LDA predicts that InAl$_3$N$_3$Sb (P3m1, no. 156) has an atomic volume of 15 Å3/atom. r2SCAN predicts that Mg$_2$RhAl$_2$In (C2/m, no. 12) has a volumetric mass density of 4.909 g/cm^3, an average distance from each atom to its closest neighbor of 2.750 angstrom, a cell length a of 8.965 angstrom, a unit cell dimension b of 5.274 angstrom, a unit-cell parameter c of 5.391 angstrom and a lattice parameter β (conventional cell) of 121.8 deg. mBEEF gives Ga$_2$Al$_2$BP$_5$ (R3m, no. 160) a calculated direct band gap of 1.290 eV. HSE06 predicts that Zr$_2$Pd$_2$Ag$_2$InAl (P$\bar{4}$m2, no. 115) has a density of states within about 0.2 eV of the Fermi energy of 0.311 states/eV per atom. r2SCAN predicts that Hf$_3$Co$_2$In$_3$ (P$\bar{6}$2m, no. 189) has a lowest zone-center optical phonon frequency (negative if imaginary) of 79.33 cm^-1. r2SCAN predicts that BaLa$_2$O$_3$ (P$\bar{3}$m1, no. 164) has a lowest zone-center optical phonon frequency (negative if imaginary) of 80.58 cm^-1. HSE06 gives Ta$_8$CoSi$_3$ (P422, no. 89) a density of states within about 0.4 eV of the Fermi energy of 0.453 states/eV per atom, an arithmetic mean of the Voigt and Reuss shear moduli of 136.4 GPa, a polycrystalline Young's modulus (Hill) of 343.0 GPa, a frequency of the highest optical mode at Γ in the computed cell of 441.6 cm^-1, a mixing energy relative to Ta$_2$Si and Ta$_2$Co in the I4/mcm structure of -31.84 meV atom⁻¹ and a ν$_{VRH}$ of 0.257. optPBE-vdW gives In3AlN2SbP (Cm) a formation energy per atom of 0.0 eV/atom. r2SCAN predicts that Nb6Cr (C2/m) (+0.5% uniaxial strain along [100]) (remark: without LO-TO splitting) has a highest optical phonon frequency at Γ of 230 cm^-1. ωB97X gives ordered Ga$_{0.25}$Al$_{0.75}$N (P$\bar{4}$m2, no. 115) (+2% biaxial strain in the (100) plane) a calculated band gap of 9.5 eV. When Ga0.25Al0.75N (alloy, wurtzite, P63mc) is measured, the band gap is 5.25 eV (film, 300 K, deep-UV photoluminescence). r2SCAN gives CsRbAgSb (P2$_1$/m, no. 11) a directional harmonic mean hole mass ⟨1/m$_h$*⟩⁻¹ of 1.923 m0. PET-MAD-S 1.6 (machine-learned potential) predicts that magnesium selenide (R3m, no. 160) (+2% uniaxial strain along [1-100]) has an atomic volume of 27 Å3/atom. r2SCAN gives ordered Ba$_{0.5}$Ca$_{0.5}$As (P$\bar{6}$m2, no. 187) (+2% uniaxial strain along [1-100], other dimensions held) a lowest zone-center optical phonon frequency (negative if imaginary) of 93.15 cm^-1. LDA predicts that LiTaF6 (Fm-3m) has a formation energy per atom of -3.4 eV/atom. PBEsol gives bixbyite In2O3 (Ia-3) (+3% biaxial strain in the (111) plane) a strain energy E$_s$ of 16.55 meV atom⁻¹ and an average of the two in-plane principal stresses (tension taken as positive) of 6.518 GPa. HSE06 gives rock salt indium(II) selenide an atomic volume of 25 Å3/atom. PBEsol gives HfCu3Se2S2 (Cmm2) a bulk modulus B$_0$ of 37 GPa. HSE06 gives Al6P5As (P-4m2) (on the lattice of Ga6P5As) a calculated band gap of 2.1 eV. TASK gives RbAuO$_2$ (C2/m, no. 12) a directional harmonic mean hole mass ⟨1/m$_h$*⟩⁻¹ of 1.553 m0 and a median optical excitation energy of 7.428 eV. r2SCAN predicts that CaCdH$_2$O$_2$F$_2$ (Pm, no. 6) has a volumetric mass density of 3.945 g/cm^3, an average distance from each atom to its closest neighbor of 1.505 angstrom, a cell length a of 4.869 angstrom, a unit cell dimension b of 3.500 angstrom, a unit-cell parameter c of 5.545 angstrom and a lattice parameter β (conventional cell) of 90.33 deg. r2SCAN gives BaMg$_2$CdGa (I4mm, no. 107) an atomic volume of 28 Å3/atom. GFN1-xTB (tight binding) gives titanium(IV) oxide-II (+1.8% shear strain between [001] and [100]) a calculated direct band gap of 2.029 eV. Experiment gives unstrained TiO2 (anatase, I41/amd) a smallest direct gap of 3.5 eV. r2SCAN+D3(BJ)-ATM gives silver aluminum disulfide (P6$_3$/mmc, no. 194) (remark: without LO-TO splitting) a highest optical phonon frequency at Γ of 500 cm^-1. HSE06+D3(BJ) predicts that HfZrSnS$_6$ (R3, no. 146) (at 0.5 GPa) has an atomic volume of 21 Å3/atom.